PBE gives monoclinic CdSnO<sub>3</sub> (space group C2/m) a volume of 14.1 Å³/atom.
LAK gives tetragonal BaAl<sub>2</sub>SnO<sub>6</sub> (space group P4/mmm) (under an applied pressure of 1.5 GPa) (remark: doubtful) a density of states within about 0.2 eV of the Fermi level of 0.046 states/eV per atom.
MACE-MPA-0 (machine-learned potential) gives tetragonal Hf<sub>2</sub>Ta<sub>3</sub>Nb<sub>2</sub>C<sub>7</sub> (space group I4mm) an elastic constant C44 of 185.3 GPa.
PBEsol predicts that tetragonal SnSi<sub>2</sub> (space group I-4m2) (-1.6% (110) biaxial strain) has an energy relative to the unstrained cell of 4.805 meV/atom and a mean in-plane stress, positive in tension of -1.960 GPa.
r²SCAN predicts that cubic CuTe (space group F-43m) has a volume of 24.9 Å³/atom. Measurements on CuTe (Pmmn) find a volume of 21.37 Å³/atom (diffraction).
PBEsol predicts that cubic ZrO<sub>2</sub> (space group Fm-3m) (under an applied pressure of 12 GPa) has a lowest optical phonon at the zone centre (negative if imaginary) of 292.9 cm⁻¹.
MACE-MPA-0 (machine-learned potential) predicts that tetragonal CaAl<sub>2</sub>PbO<sub>6</sub> (space group P4/mmm) has a bulk modulus of 129 GPa.
r²SCAN predicts that cubic Rb<sub>2</sub>Se (under an applied pressure of 2 GPa) has a lattice constant a of 7.780 Å, a density of 3.525 g/cm³, a mean distance to the nearest neighbour of 3.369 Å, a shortest distance from Se to its first shell of neighbours of 3.369 Å, a longest distance from Se to its first shell of neighbours of 3.369 Å and a change in volume of -9.816 %. In experiments on Rb2Se (Fm-3m) at ambient pressure, a = 8.019 Å (diffraction) and the density is 3.22 g/cm³.
MACE-MPA-0 (machine-learned potential) predicts that hexagonal IrPdGe (space group P6<sub>3</sub>/mmc) has an energy of formation of -0.09 eV/atom.
PBEsol predicts that KLaCr2O6 (space group P4/mmm) has a density of states within about 0.2 eV of the Fermi level of 0.516 states/eV per atom, a spin polarisation near the Fermi level of 99.38 % and a largest spin moment on one atom of 1.908 μB.
PBEsol predicts that Co (space group Fd-3m) has a net moment of 1.72 μB/atom. In the lab, Co (close-packed) shows a saturation moment per atom of 1.7 μB.
GW (G0W0@PBEsol) gives orthorhombic GeSiO<sub>4</sub> (space group Cmmm) (+1% (001) biaxial strain) a calculated band gap of 5.40 eV.
PET-OMat-S (machine-learned potential) gives monoclinic Li<sub>4</sub>InVO<sub>6</sub> (space group Cm) (+0.5% (001) biaxial strain) a volume of 12.1 Å³/atom.
r²SCAN gives Au2S3 (space group Fdd2) (remark: doubtful) an energy of formation of 0.00 eV/atom.
LDA predicts that trigonal Mo<sub>4</sub>S<sub>3</sub>Se<sub>3</sub>Te<sub>2</sub> (space group P3m1) has a calculated smallest direct gap of 0.665 eV.
PET-OMAD-S (machine-learned potential) predicts that orthorhombic Ir<sub>2</sub>GeSi (space group Pmn2<sub>1</sub>) (ε_[100] = -2%, uniaxial) has a volume of 14.6 Å³/atom.
PET-OMat-S (machine-learned potential) gives rhombohedral AgCrS<sub>2</sub> (space group R3m) (ε_[0001] = -1%, uniaxial) a volume of 18.5 Å³/atom. In experiments on unstrained AgCrS2 (R3m), the volume is 17.93 Å³/atom (4 K, diffraction).
r²SCAN gives hexagonal CuO (space group P6<sub>3</sub>mc) (under an applied pressure of 2.5 GPa) a density of states within about 0.2 eV of the Fermi level of 1.035 states/eV per atom and a mean Fermi velocity of 2.439 10⁵ m/s.
r²SCAN predicts that WC-type VC (+1% (0001) biaxial strain) has a net moment of 0.41 μB/atom.
PBE+U gives monoclinic LaCo<sub>3</sub>B<sub>4</sub>O<sub>12</sub> (space group C2) a largest spin moment on one atom of 3.150 μB.
PBE+D3(BJ) gives tetragonal Hg<sub>2</sub>BeS<sub>2</sub>Se (space group I-4m2) an energy of formation of -0.42 eV/atom.
r²SCAN gives rhombohedral Bi<sub>5</sub>Sb<sub>3</sub> (space group R3m) (ε_[11-20] = -0.8%, uniaxial) a lattice constant a of 8.941 Å, a lattice constant c of 12.16 Å, a density of 8.385 g/cm³, a mean distance to the nearest neighbour of 3.001 Å, a shortest distance from Sb to its first shell of neighbours of 2.991 Å and a longest distance from Sb to its first shell of neighbours of 3.004 Å.
PBE gives monoclinic GeO<sub>2</sub> (space group C2/c) a volume of 16.6 Å³/atom. As measured, GeO2 (P42/mnm) has a volume of 9.20 Å³/atom (diffraction).
HSEsol gives trigonal InAlPAs (space group P3m1) a calculated smallest direct gap of 1.403 eV.
PBEsol gives rhombohedral Al<sub>5</sub>P<sub>3</sub>N<sub>2</sub> (space group R3m) a calculated band gap of 0.00 eV.
r²SCAN predicts that rhombohedral FeAlO<sub>3</sub> (space group R32) (remark: doubtful) has a mean electron mass of 7.07 m_e.
PBEsol predicts that orthorhombic Fe<sub>3</sub>Pt<sub>4</sub>Ni<sub>5</sub> (space group Amm2) (+1.5% (010) biaxial strain) has a spin polarisation near the Fermi level of -49.74 %, a largest spin moment on one atom of 3.020 μB, an energy relative to the unstrained cell of 6.359 meV/atom and a mean in-plane stress, positive in tension of 5.671 GPa.
LDA predicts that trigonal CuBSe<sub>2</sub> (space group P3m1) has a density of 5.792 g/cm³, a mean distance to the nearest neighbour of 2.097 Å, a lattice constant a of 3.552 Å, a lattice constant c of 6.094 Å and a mean distance from the Cu site to its 4 nearest neighbours of 2.291 Å.
PBEsol predicts that an ultrathin sheet of WMoS<sub>4</sub> (uniaxial strain of +6% in the sheet plane, transverse to the shortest primitive vector, no Poisson relaxation) has an ionization energy of 5.71 eV.
r²SCAN predicts that tetragonal CsAuBr3 perovskite (space group I4/mmm) has a density of 5.406 g/cm³, a mean distance to the nearest neighbour of 2.763 Å, a lattice constant a of 7.806 Å, a lattice constant c of 11.49 Å and a mean distance from the Br site to its first shell of neighbours of 2.474 Å. In experiments on it, a = 7.787 Å (tetragonal distorted perovskite, single crystal, 298 K, single-crystal X-ray diffraction).
PBEsol gives cubic Fe (space group Im-3m) (ferromagnetic (001) sheets with alternating magnetization) (remark: doubtful: it includes the strain energy of another functional's geometry) an energy relative to the ferromagnetic start of 448.1 meV per Fe atom.
PET-MAD-S 1.6+D3(BJ) (machine-learned potential) predicts that monoclinic Sb<sub>4</sub>S<sub>3</sub>Se<sub>3</sub> (space group P2<sub>1</sub>/m) (-0.5% (001) biaxial strain) has a volume of 26.1 Å³/atom.